Within PET-OMAD-S (machine-learned potential), ordered AlAs0.25Sb0.75 (I-42m, No. 121) (+2.4% biaxial strain in the (001) plane, other dimensions held) is found to have a strain energy E_s of 11.43 meV/atom and a mean in-plane stress (negative in compression) of 2.647 GPa.
Within PET-OMat-S (machine-learned potential), Ge3N4 (I-43d, No. 220) is found to have an average volume per atom of 11.6 Å3/atom.
Within SevenNet-0 (machine-learned potential), Zn4CuRu (P6/mmm, No. 191) is found to have a C44 of 19.90 GPa.
Experimentally, C (Fd-3m) has an electronic permittivity of 5.66 (diamond, square of optical refractive index) and a refractive index of 2.38 (diamond, 295 K, at 3 GHz). Experimentally, C (graphite, P63/mmc) has a size of the birefringence of 0.5 (single crystal). Within r2SCAN+D3(BJ)-ATM, cubic diamond (C) is found to have an average ε_∞ of 5.772, an orientationally averaged refractive index in the long-wavelength limit of 2.402 and an optical anisotropy Δn (n_e − n_o) of 0.000.
TlMgLi2 (Fm-3m, No. 225) was studied in LDA (VWN), where its average DOS within approximately ±0.2 eV of the Fermi level equals 0.308 states/eV per atom and its average electron speed at the Fermi level equals 10.09 10⁵ m/s.
Ni7Co2Fe3 (P-4m2, No. 115) was studied in MEAM (force field), where its average volume per atom equals 11.3 Å3/atom.
AgKO (I4/mmm, No. 139) was studied in LDA, where its CBM effective mass equals 0.53 m_0.
Experimentally, ZnSe0.5Te0.5 (alloy, F-43m) has a band gap of 2.3 eV. Within HSE, ordered ZnSe0.5Te0.5 (P3m1, No. 156) is found to have a computed band-gap energy of 1.25 eV.
Within optB88-vdW, AsCl5 (P21/c, No. 14) is found to have a computed minimum direct band gap of 1.063 eV.
WNbAlC (P-3m1) was studied in GGA-PBEsol, where its average DOS within approximately ±0.2 eV of the Fermi level equals 0.410 states/eV per atom.
Experiment gives unstrained Bi2Rh (P21/c) a volume of 24.14 Å³/atom (diffraction). monoclinic Bi2Rh (+3% biaxial strain in the (001) plane) was studied in r²SCAN, where its average volume per atom equals 25.8 Å3/atom.
Within GGA-PBEsol, Cd2Zn3S4Se (R3m) (-3.6% biaxial strain in the (0001) plane) is found to have a CBM effective mass of 0.11 m_0.
Within GGA-PBEsol, Te (Pm-3m, No. 221) (at 4.5 GPa) is found to have an average DOS within approximately ±0.2 eV of the Fermi level of 0.538 states/eV per atom.
Within GGA-PBE, In3Ge2 (C2/m) is found to have a theoretical density of 6.728 g/cc, a mean nearest-neighbor separation of 3.072 angstrom, a lattice parameter a of 17.76 angstrom, a b of 3.903 angstrom, a c-axis length of 3.557 angstrom and a β (conventional cell) of 101.3 deg.
A free-standing 2D crystal of AsTeCl was studied in r²SCAN, where its computed band-gap energy equals 2.19 eV.
Within PET-OMAD-S (machine-learned potential), SiGe3O8 (C2) (+2% uniaxial strain along [010], other dimensions held) is found to have a strain energy E_s of 0.652 meV/atom and a uniaxial normal stress (compression negative) of 0.758 GPa.
Within PET-OMat-S (machine-learned potential), VNiCu (Imm2) (+3% uniaxial strain along [001], other dimensions held) is found to have a strain energy E_s of 9.767 meV/atom and a uniaxial normal stress (compression negative) of 8.340 GPa.
Ni5Ru2Ge2Si2 (P3m1, No. 156) was studied in LAK, where its average DOS within approximately ±0.4 eV of the Fermi level equals 0.573 states/eV per atom.
When unstrained LaOBiS2 (layered BiS2-type, P4/nmm) is measured, the band gap is 1.1 eV (ceramic, 300 K, ultraviolet photoemission). LaOBiS2 (P4/nmm, No. 129) (+1.5% uniaxial strain along [110]) was studied in vdW-DF-cx, where its computed band-gap energy equals 0.64 eV.
Within LDA, ordered Zr0.5Ti0.5Si (Pmm2, No. 25) is found to have a bulk modulus K of 134 GPa.
Ti2SiGe (P-6m2) (-0.8% biaxial strain in the (0001) plane) was studied in LDA (remark: doubtful), where its average DOS within approximately ±0.2 eV of the Fermi level equals 0.533 states/eV per atom.
NbFeBa2O6 (P4/mmm, No. 123) (+1.2% uniaxial strain along [001]) was studied in AM05+U (remark: not the ground state), where its magnetization M equals 0.50 μB/atom.
Within GGA-PBE, TaNb2VO8 (P2/m, No. 10) (-2% uniaxial strain along [100]) is found to have an average volume per atom of 11.5 Å3/atom.
Within LDA, In2GaSb2Bi (Imm2) is found to have an average volume per atom of 33.1 Å3/atom.